DFT results

When MgPbS2 (0 1 0) (Pmmn) (11.4 Å thick layer) is calculated with HSE06@PBE, the ionization potential (IP) is 4.99 eV.
We ran DFT-PBEsol on an In_Sn center in Si3Ge2Sn (P3m1) (1 of 4 replaced) and found that its unit cell dimension a is 3.988 angstrom, its c-axis length is 10.00 angstrom, its avg. dopant–NN distance (4 neighbors) is 2.555 angstrom and its change in cell volume per atom is -0.394 %.
We ran MACE-MPA-0 (machine-learned potential) on Ba3ZrSn2O9 (P-3m1) and found that its bulk modulus B is 136 GPa.
We ran DFT-PBE on Ba2PdO3 (1 0 0) (Immm) (3.9 Å thick layer) and found that its calculated E_gap is 0.47 eV.
We ran DFT-PBE on Ba2LaTaO6 (0 1 0) (C2/m) (12.1 Å thick layer) and found that its ionization potential (IP) is 4.56 eV.
When Ge2BiSbTe5 (0 1 0) (Cm) (9.2 Å thick layer) is calculated with DFT-HSE06 (remark: doubtful: the step to a band edge, which was taken from another method's bands, may not hold here), the ionization potential (IP) is 4.99 eV.
We ran DFT-r2SCAN on a Bi_Se center in ordered SnS1.5Se0.5 (Pmc21) (1 of 4 replaced) (remark: doubtful: the run may have ended in a false, metastable or unconverged electronic or spin state) and found that its total spin magnetic moment of the cell is 0.344 μ_B and its largest local magnetic moment (spin contribution) is 0.126 μ_B.
When InGaAl5PAs6 (Cm) is calculated with DFT-PBEsol (remark: doubtful: it includes the strain energy of another functional's geometry), the enthalpy of mixing ΔH_mix from the P1 end members In2Al5PAs6 and Ga2Al5PAs6 is 1.406 meV atom⁻¹.
When a neutral V_Se center in a sheet of GaSe (-0.8% in-plane biaxial strain, 36-atom supercell) is calculated with revPBE+D3(BJ), the ionization potential (IP) is 5.43 eV.
We ran rev-vdW-DF2 on Zr substituting for Ti in β-TiCl3 (P63/mcm) (16.7% Zr) and found that its unit cell dimension a is 6.203 angstrom, its c-axis length is 5.711 angstrom, its avg. dopant–NN distance (6 neighbors) is 2.505 angstrom and its change in cell volume per atom is 2.220 %.
We ran DFT-PBEsol on HfTaC2 (11-20) (R-3m) (6.4 Å thick layer) and found that its specific surface energy is 3.78 J m⁻².
When a neutral H_i center in GaAs (Cmc21) (+1% biaxial strain in the (10-10) plane, 32-atom supercell) is calculated with DFT-PBE, the calculated largest energy gap near the Fermi level is 0.444 eV and the calculated highest occupied to lowest unoccupied eigenvalue gap is 0.000 eV. Experimentally, undoped GaAs (F-43m) has a band gap of 1.42 eV (300 K, bulk).
When TiSiO4 (1 0 0) (Cmmm) (6.3 Å thick layer) is calculated with PET-OMat-S (machine-learned potential), the specific surface energy is 0.40 J m⁻².
We ran PET-OMAD-S (machine-learned potential) on the (010) surface of ZnBi (Pbca) (7.9 Å film) and found that its specific surface energy is 0.10 J m⁻².
We ran DFT-PBE on RuPd (P4/mmm) and found that its aggregate shear-wave velocity V_S is 3.060 km/s and its θ_D from the mean sound velocity is 417.9 K.
We ran DFT-r2SCAN on the (001) surface of C54 TiSi2 (Fddd) (4.3 Å film) and found that its vacuum work function is 3.89 eV. In experiments on TiSi2 (Fddd), the work function is 3.95 eV.
We ran DFT-PBE on MoN (11-20) (P63/mmc) (4.3 Å thick layer) and found that its specific surface energy is 2.28 J m⁻².
When CdIn (1 1 0) (P4/nmm) (6.7 Å thick layer) is calculated with DFT-PBEsol (remark: doubtful: the k-mesh, or the interpolation on it, may be too coarse), the mean density of states in a window of roughly ±0.2 eV centred on E_F is 0.394 states/eV per atom.
We ran DFT-PBEsol on a (110) film of AuCu (roughly 10 Å in thickness, outermost Au sites occupied by Ni) (remark: doubtful) and found that its mean density of states in a window of roughly ±0.2 eV centred on E_F is 0.484 states/eV per atom.
We ran revPBE on MoPb2 (0001) (P6422) (7.6 Å thick layer) and found that its vacuum work function is 3.35 eV.
When anti-CdI2-type Ag2F (11-20) (4.4 Å thick layer) is calculated with DFT-PBEsol, the mean density of states in a window of roughly ±0.2 eV centred on E_F is 0.251 states/eV per atom.
We ran DFT (LDA) on fcc Sn (1 1 1) (8.2 Å thick layer) and found that its mean density of states in a window of roughly ±0.2 eV centred on E_F is 0.555 states/eV per atom.
When a sheet of BiSbSTe2 (C2/m) (number of layers: 2) is calculated with PBE0@PBE, the E_vac − E_CBM is 4.05 eV.
We ran r2SCAN+D3(BJ) on ordered TaMoS0.5Se3.5 (P3m1) and found that its formation energy per atom is -0.87 eV/atom.
We ran MACE-MPA-0 (machine-learned potential) on the (100) surface of Ga4AlPAs4 (I-4m2) (8.0 Å film) and found that its specific surface energy is 0.60 J m⁻².
When ordered Ga0.5Al0.5P0.5As0.5 (11-20) (P3m1) (7.9 Å thick layer) is calculated with PET-OMAD-S (machine-learned potential), the specific surface energy is 0.74 J m⁻².
We ran PET-MAD-S 1.6 (machine-learned potential) on SrGaAl (P-6m2) and found that its formation energy per atom is -0.47 eV/atom.
When AuBr (P42/ncm) is calculated with HSE06@PBE, the calculated E_gap is 2.45 eV.
When a Ga_Si center (site 6 of 7) in ordered Ge0.3Si0.7 (Cm) (1 of 21 replaced) is calculated with GFN1-xTB (tight binding), the calculated largest energy gap near the Fermi level is 0.325 eV and the calculated highest occupied to lowest unoccupied eigenvalue gap is 0.000 eV. In experiments on Ge0.3Si0.7 (alloy, amorphous), the optical gap is 1.5 eV (film, hydrogenated (a-Si1-xGex:H)).
When a sheet of 3R-MoSe2 (R3m) (1 layer) is calculated with HSE06@PBE, the calculated smallest direct gap is 2.184 eV. As measured, bulk MoSe2 (P63/mmc) has a smallest direct gap of 1.47 eV (single crystal, optical absorption).
We ran DFT-PBEsol on a neutral V_I center in a sheet of Li4OI2 (28-atom supercell) (remark: doubtful) and found that its total spin magnetic moment of the cell is 0.111 μ_B and its largest local magnetic moment (spin contribution) is 0.001 μ_B.
When the (111) surface of C (Fd-3m) (4.1 Å film, hydrogen-capped) is calculated with DFT-PBE, the surface energy referenced to the bulk and molecular H2 is -0.962 J m⁻².